Computed values

According to r²SCAN, Ge1 Nb1 O6 Sc1 (space group P-1) has a volume of 10.9 Å³/atom.
At the r²SCAN level, Ge3 Mo1 N3 (space group P-6m2) shows a volume of 13.9 Å³/atom.
According to r²SCAN, Fe4 Mn1 O24 Sc3 Y8 (space group Cc) has a largest atomic moment of 3.88 μB, a magnetisation of 0.00 T and a lead of parallel spins over the best other order of -161 meV per magnetic atom.
At the r2SCAN+U level, Fe32 O35 (space group P1) shows a net magnetic moment of 0.00 μB/atom.
According to HSE, Be2AlO2N (space group Cmc21) has a theoretical band gap of 6.97 eV.
At the r²SCAN level, ZrAu2Al2 (space group F-43m) (no spin) shows a formation energy of -0.55 eV/atom.
According to r2SCAN+U, Fe3 Na1 O5 (space group F23) has a bulk modulus of 47 GPa.
According to r²SCAN, LiBa4AlMo2O12 (space group Fd-3m) has a density of 6.22 g/cm³, an energy above competing phases of 12 meV/atom and a cohesive energy of 5.76 eV/atom.
According to r²SCAN, Mo2 O6 Zr1 (space group P2_1/c) has a volume of 11.4 Å³/atom.
At the HSEsol level, Ba1 Sb2 Te4 (space group Pnma) (NM calculation) shows a formation energy of -0.67 eV/atom.
According to r2SCAN+U, lithiomarsturite (LiCa2Mn2Si5O14(OH)) has a shear modulus of 54 GPa and a Young's modulus of 137 GPa.
According to r2SCAN+rVV10, Rh1 S3 Ti1 (space group P3) has a volume of 16.7 Å³/atom.
Experimentally, BeO (P63mc) has a band gap of 10.6 eV. Experimentally, BeO (alpha, hexagonal, P63mc) has a density of 3 g/cm³. At the r2SCAN0 level, rock-salt BeO shows a theoretical least direct gap of 12.47 eV, a density of 3.58 g/cm³ and an energy above competing phases of 506 meV/atom.
According to MS2, Hf1 Pt6 Sc1 (space group R-3m) has a density of 18.57 g/cm³ and a states at Fermi level of 0.58 per eV per atom.
According to r²SCAN, ordered Sn0.5Ge0.5As (space group I-42d) has a theoretical band gap of 0.00 eV.
According to r²SCAN, N4 Nb1 Ni1 Ti2 (space group Cm) has a density of 5.88 g/cm³, a cohesive energy of 6.19 eV/atom and a states at Fermi level of 0.18 per eV per atom.
According to r2SCAN+U, Ga2SnVO6 (space group R3) has a volume of 10.6 Å³/atom.
According to r²SCAN, a Mn6 Ta1 Ti1(311) slab (space group Fm-3m) has a surface energy of 1.97 J/m2.
At the r²SCAN level, Ag1 C1 Mo6 (space group R-3m) shows a density of 9.56 g/cm³, an energy above competing phases of 408 meV/atom, a cohesive energy of 5.18 eV/atom and a states at Fermi level of 0.81 per eV per atom.
According to r²SCAN, Mg1 Mo1 O1 (space group Ima2) has a formation energy of -1.07 eV/atom.
According to r²SCAN, Ag4 Ba2 O3 (space group Cmcm) (NM calculation) has a density of 7.69 g/cm³, a cohesive energy of 4.01 eV/atom and a states at Fermi level of 0.161 per eV per atom.
According to r2SCAN+rVV10, Br6 Ga1 Ho1 (space group P-1) has a formation energy of -1.50 eV/atom.
According to r2SCAN+U, Mn2 Na1 O4 Sc1 (space group R-3m) has a net magnetic moment of 0.00 μB/atom.
At the r²SCAN level, Zn3MnVN4 (space group P1) shows a largest atomic moment of 3.61 μB, a magnetisation of 0.00 T, a size of the spin polarisation at Fermi level of 0.00 % and a lead of parallel spins over the best other order of -197 meV per magnetic atom.
At the r2SCAN+rVV10 level, Ge1 Se5 V2 (space group C2/m) (remark: the magnetic order is undecided) shows a largest atomic moment of 1.55 μB, a magnetisation of 0.00 T and a lead of parallel spins over the best other order of -1 meV per magnetic atom.
At the r2SCAN+rVV10 level, Au1 Sb5 Ti3 (space group P2_1/m) shows a volume of 21.1 Å³/atom.
At the r2SCAN+D4 level, ordered W0.5Mo0.5S4 (space group P-1) shows a bulk modulus of 27 GPa.
According to r²SCAN, C3 Fe1 Hf4 P2 (space group P2_1/m) has a volume of 13.5 Å³/atom.
At the r2SCAN+rVV10 level, NiMnTe3 (space group R-3) shows a formation energy of -0.26 eV/atom.
According to r²SCAN, SrY3HfN5 (space group Immm) has a density of 6.90 g/cm³, an energy above competing phases of 22 meV/atom and a cohesive energy of 6.25 eV/atom.
At the r²SCAN level, the (105) surface of RbCuMnSe2 (space group I-4m2) shows a surface energy of 0.39 J/m2.
Experiment gives Sb1 Zn1 (Pbca) a volume of 24.41 Å³/atom (diffraction). According to r2SCAN+rVV10, Sb1 Zn1 (space group P6_3/mmc) has a volume of 22.0 Å³/atom.